Calculated properties

Q: What does AM05 give for Mo at the vanadium position (Mo(V)) (site 3 of 3) in Al2V3HfC2 (P3m1) (site fraction 1/12)?
A: The electronic density of states near the Fermi level (within about 0.4 eV) is 0.517 states/eV per atom.

Task: estimate the DFT-PBEsol result for Cs at the Ba position (Cs(Ba)) (14-fold site) in Ba5P4 (Cmce) (site fraction 1/20).
Answer: ΔE_sub 1.6 eV

Task: estimate the rMS-RPBEl result for the (001) surface plane of PdPS (P213) (14.5-Å-thick slab) (remark: doubtful: it includes the strain energy of another functional's geometry).
Answer: surface energy σ 0.2 J m⁻²

Task: estimate the BEEF-vdW result for ZnTiIn2N (P4/mmm).
Answer: mean atomic volume 19 Å^3/atom

Q: What does HSE12s give for a neutral C monovacancy (V(C)) (site 2 of 2) in AlRuTi6C4 (P-6m2) (supercell size: 48 atoms)?
A: The electronic density of states near the Fermi level (within about 0.4 eV) is 0.329 states/eV per atom.

Q: What does r²SCAN+rVV10 give for the (0001) surface of Mn3N2 (R-3c) (9.1 Å film)?
A: The electronic density of states near the Fermi level (within about 0.2 eV) is 0.519 states/eV per atom, the spin polarization near the Fermi level is 8.01 % and the max. atomic spin moment m_s is 3.391 μ_B.

Task: estimate the HISS result for a neutral Si monovacancy (V(Si)) (site 5 of 9) in ordered Sn0.25Si0.75 (P3m1) (supercell size: 48 atoms).
Answer: electronic density of states near the Fermi level (within about 0.4 eV) 0.099 states/eV per atom

Task: estimate the DFT-r2SCAN result for Zn2SrGe2 (P4/nmm).
Answer: electronic density of states near the Fermi level (within about 0.2 eV) 0.218 states/eV per atom

Q: What does DFT (LDA) give for S at the Br position (S(Br)) (next to 3 Pb) in a sheet of Pb2CaBr6 (site fraction 1/18)?
A: The net spin magnetisation per cell is 1 μ_B and the max. atomic spin moment m_s is 0.429 μ_B.

Q: What does DFT-PBEsol give for the (001) surface plane of Te (Pm-3m) (9.5-Å-thick slab)?
A: The E_vac − E_F is 4.6 eV.
Measurements on Te (amorphous) find a work function of 4.95 eV.

Task: estimate the mBEEF result for Cd at the Al position (Cd(Al)) in AlNb5 (C2/m) (site fraction 1/4) (remark: doubtful: it includes the strain energy of another functional's geometry).
Answer: ΔE_sub 1.2 eV

Task: estimate the DFT-PBEsol result for Zn at the Al position (Zn(Al)) in AlFe2Mn (I4/mmm) (site fraction 1/8) (remark: doubtful: the moment doesn't fit the electron count, so bands are partly filled on this k-mesh).
Answer: net spin magnetisation per cell 0.549 μ_B and max. atomic spin moment m_s 2.161 μ_B

Task: estimate the r²SCAN+rVV10 result for the (11-20) surface plane of Mo2CrCN2 (P-6m2) (8.5-Å-thick slab).
Answer: electronic density of states near the Fermi level (within about 0.2 eV) 0.459 states/eV per atom

Q: What does DFT-HSE06 give for Cu2AgCa2 (C2/c) (remark: doubtful: it includes the strain energy of another functional's geometry)?
A: The heat of formation is -0.1 eV per atom.

Task: estimate the vdW-DF-C09 result for Al4GaIn2P7 (Imm2).
Answer: theoretical maximum gap around the Fermi energy 1.250 eV and theoretical highest occupied to lowest unoccupied eigenvalue gap 1.250 eV

Q: What does DFT-PBEsol give for MnO (P-62m) (remark: doubtful)?
A: The mean atomic volume is 10 Å^3/atom.
Experiment gives MnO (Fm-3m) a volume of 10.97 Å³/atom (diffraction).

Task: estimate the DFT-HSE06 result for neutral Ni on the Zn site (Ni(Zn)) in ZnCu6Ni (P4/mmm) (relative to the pure elements, supercell of 32 atoms) (remark: doubtful: it includes the strain energy of another functional's geometry).
Answer: energy of formation 0.4 eV

Q: What does DFT (LDA) give for the (111) surface plane of ReRb2I6 (Fm-3m) (19.4-Å-thick slab) (remark: not the ground state)?
A: The E_vac − E_CBM is 4.9 eV.

Q: What does DFT-PBEsol give for the (100) surface plane of Zn2MgSe3 (I-4m2) (10.1-Å-thick slab)?
A: The surface energy σ is 0.4 J m⁻².

Task: estimate the DFT-r2SCAN result for the (100) surface of Ca6ZnAl (I4/mmm) (10.5 Å film).
Answer: mean nearest-neighbour (NN) spacing 3.283 Å, film thickness measured between the outermost atomic centers 8.079 Å and minimum atomic pair distance r_min 3.063 Å

Q: What does DFT-r2SCAN give for Ni substituting for V (site 1 of 3) in V5S8 (C2/m) (1 in 10)?
A: The electronic density of states near the Fermi level (within about 0.4 eV) is 0.512 states/eV per atom, the spin polarization near the Fermi level is 15.31 %, the net spin magnetisation per cell is 9.817 μ_B and the max. atomic spin moment m_s is 1.619 μ_B.

Task: estimate the DFT-PBEsol result for TiCr5Si2 (P-4m2).
Answer: mean atomic volume 12 Å^3/atom

Task: estimate the DFT-r2SCAN result for neutral Rh on the Au site (Rh(Au)) (14-fold site) in Au3RhCa4 (R-3m) (supercell size: 32 atoms).
Answer: electronic density of states near the Fermi level (within about 0.4 eV) 0.428 states/eV per atom

Q: What does DFT-PBEsol give for the (110) surface of Mg3BN3 (P4/mmm) (4.4 Å film)?
A: The valence band maximum below the vacuum level is 4.2 eV.

Q: What does DFT-PBEsol give for Cs2CuBrCl6 (I4/mmm)?
A: The theoretical maximum gap around the Fermi energy is 1.047 eV and the theoretical highest occupied to lowest unoccupied eigenvalue gap is 0.545 eV.

Q: What does DFT-PBEsol give for ZrTiO4 (P2/c)?
A: The theoretical maximum gap around the Fermi energy is 2.995 eV and the theoretical highest occupied to lowest unoccupied eigenvalue gap is 2.995 eV.
Experiment gives ZrTiO4 (alloy, Pbcn) a band gap of 3.65 eV (diffuse reflectance at room temperature).

Q: What does DFT-r2SCAN give for the (010) surface plane of In2B2PAs3 (Cm) (3.7-Å-thick slab)?
A: The E_vac − E_CBM is 4.0 eV.

Q: What does DFT-HSE06 give for Al5Cu3Ir2 (C2/m)?
A: The electronic density of states near the Fermi level (within about 0.4 eV) is 0.270 states/eV per atom.

Task: estimate the DFT-PBEsol result for a neutral Ta monovacancy (V(Ta)) (next to 12 Fe and 4 Ta) in Fe8Ta3Mg (P3m1) (relative to the pure elements, supercell of 36 atoms) (remark: doubtful: the cells may be in different spin or electronic states, so their differences needn't come from the stated change).
Answer: energy of formation 3.4 eV

Q: What does DFT-PBEsol give for C substituting for O in NaPt3O4 (Pm-3n) (1 in 16)?
A: The ΔE_sub is 2.6 eV.

Task: estimate the DFT-HSE06 result for a neutral Sc monovacancy (V(Sc)) (next to 3 In, 2 Sc and 3 Te) in In3Sc10Te3 (P-62m) (relative to the pure elements, supercell of 32 atoms) (remark: doubtful: it includes the strain energy of another functional's geometry).
Answer: energy of formation 1.2 eV

Task: estimate the PBEsol+SOC result for AuPtFe2 (P4/mmm).
Answer: electronic density of states near the Fermi level (within about 0.2 eV) 0.729 states/eV per atom, max. atomic spin moment m_s 2.833 μ_B and maximum absolute m_orb over all atomic sites 0.062 μ_B